DFT results

At the HSE06+D3 level, monoclinic arsenic pentachloride (AsCl5) (C2/m) (under 0.5 GPa pressure) shows a computed Eg of 2.32 eV.
At the HSE06 level, triclinic AlGaV2O8 (P-1) shows a computed smallest valence-to-conduction band gap at the same k-point of 3.317 eV.
At the PBEsol+DMFT level, Cu3Au-type PtNi3 (under biaxial strain of +1% in the (111) plane) shows a largest persistent d-electron local moment in the paramagnet of 0.316 μ_B, a largest unscreened (instantaneous) d-shell local moment of 1.055 μ_B and a quasiparticle mass enhancement of 1.979.
At the r2SCAN level, monoclinic HfZrMo4O16 (C2) shows a median ħω of optical transitions of 7.013 eV.
At the AM05 level, trigonal Mg3Cu2Zn2P4 (P-3m1) (-2.4% strain applied along the [11-20] axis) shows a computed Eg of 0.00 eV.
At the HSE06 level, tetragonal V2RhPd (P4/mmm) shows a computed Eg of 0.00 eV.
At the r2SCAN level, Ag2NiPbO4 (P2/m) (remark: not the ground state) shows an E_f of -0.75 eV atom⁻¹.
At the rev-vdW-DF2 level, monoclinic Al4S2Se3Te (Pm) shows an E_f of -0.84 eV atom⁻¹.
At the PBEsol level, rhombohedral In2Ga3P4Sb (R3m) (-4.5% [11-20] uniaxial strain, lateral dimensions fixed) shows a strain energy of 19.24 meV/atom and a uniaxial stress σ (positive in tension) of -5.958 GPa.
At the r2SCAN level, tetragonal Ti8Co3Cu5 (P4mm) shows a lattice parameter a of 4.324 Å, a unit-cell parameter c of 11.91 Å, a mass density of 6.545 g cm⁻³ and a mean distance to the closest neighbouring atom of 2.560 Å.
At the PBEsol level, tetragonal Sr2RuZnO6 (I4/m) shows an elastic tensor component C44 of -15.17 GPa and a maximum site-projected spin moment of 1.058 μ_B.
According to r²SCAN+rVV10, orthorhombic WTaRe2Te8 (Imm2) (remark: doubtful: the average over energy may be far from the value at the Fermi level itself, and can even change the other way) has a D(E) averaged from about 0.4 eV below to about 0.4 eV above EF of 0.533 states/eV per atom.
At the HSE06+D3 level, triclinic SnTeS4 (P-1) shows a computed Eg of 1.22 eV.
According to r2SCAN, tetragonal Ba4CuO5 (I4/m) (fixed Ca4CuO5 cell) has a magnetic moment per atom of 0.10 μ_B/atom.
According to PBEsol, rhombohedral HgZn6S7 (R3m) has a hole effective mass (harmonic mean over directions) of 0.510 mₑ.
According to MACE-MPA-0+D3(BJ) (machine-learned potential), Sn2As2Se5 (P-3m1) has an E_f of -0.30 eV atom⁻¹.
According to vdW-DF-C09, rhombohedral MgPb2Sn2Te5 (R3m) has a mean atomic volume of 31.8 Å³ per atom.
At the r2SCAN level, tetragonal YHfIr2 (P4/mmm) shows an E_f of -1.00 eV atom⁻¹.
According to PET-MAD-S 1.6 (machine-learned potential), Ta5Ir4Pd (P4/mmm) has a mean atomic volume of 16.0 Å³ per atom.
According to r2SCAN, orthorhombic CaVO3 (Pnma) has a lattice parameter a of 5.327 Å, a unit-cell parameter b of 7.498 Å, a unit-cell parameter c of 5.291 Å, a mass density of 4.369 g cm⁻³ and a mean distance to the closest neighbouring atom of 1.999 Å. In the lab, it shows b = 7.543 Å (orthorhombic GdFeO3-type perovskite, four-axes X-ray diffraction, on the paper's own axes) and a density of 4.291 g/cm³ (perovskite type, X-ray cell volume).
At the PBEsol level, tetragonal Au2CuIn (I-4m2) shows a D(E) averaged from about 0.2 eV below to about 0.2 eV above EF of 0.295 states/eV per atom, a mean carrier speed at the Fermi energy of 10.45 10⁵ m/s and a relative energy E_rel (reference: Pmmn structure) of 7.08 meV/atom.
According to PBEsol, C40 vanadium disilicide (P6_222) has a computed Eg of 0.00 eV. Measurements on it find a band gap of 0 eV (a metal, no gap).
According to r2SCAN, Mg2VO3 (C2/m) has a computed Eg of 1.66 eV.
According to HSE06, wolframite-type gallium tantalate (P2/c) (under biaxial strain of +2% in the (001) plane) has a mean atomic volume of 10.8 Å³ per atom.
According to HSE12s, cubic magnesium telluride (MgTe) (F-43m) has a computed Eg of 3.26 eV. In experiments on it, the band gap is 3.6 eV.
At the rVV10 level, Cu3Au-type PtCu3 (-3% strain applied along the [110] axis) shows a D(E) averaged from about 0.2 eV below to about 0.2 eV above EF of 0.460 states/eV per atom, a strain energy of 6.305 meV/atom and a uniaxial stress σ (positive in tension) of -5.430 GPa.
At the HSE06 level, rhombohedral Na2HgMnCl6 (R3) (spins antiparallel between neighbouring (0001) planes) shows a computed Eg of 3.06 eV.
According to r²SCAN+rVV10, monoclinic MgZn2Cl6 (C2/m) (under biaxial strain of -1.5% in the (001) plane) has a strain energy of 1.763 meV/atom and an average in-plane stress (σxx + σyy)/2 (tensile > 0) of -0.888 GPa.
According to MACE-MPA-0 (machine-learned potential), trigonal Au4Ga3Bi3 (P3m1) (under biaxial strain of +0.5% in the (0001) plane) has a mean atomic volume of 24.2 Å³ per atom.
According to PBEsol, CsNbO3 (P4mm) (remark: without LO-TO splitting) has a maximum zone-center phonon frequency (no LO-TO splitting) of 857 cm⁻¹.
According to r2SCAN, K3SeF (Pm-3m) (on the lattice of K3TeF) has a mean distance to the closest neighbouring atom of 2.846 Å and an avg. NN distance at the Se site (12 neighbors) of 3.717 Å.
According to PBEsol, Ti2WB2 (P4/mbm) has a lattice parameter a of 5.984 Å, a unit-cell parameter c of 3.147 Å, a mass density of 8.876 g cm⁻³ and a mean distance to the closest neighbouring atom of 2.167 Å.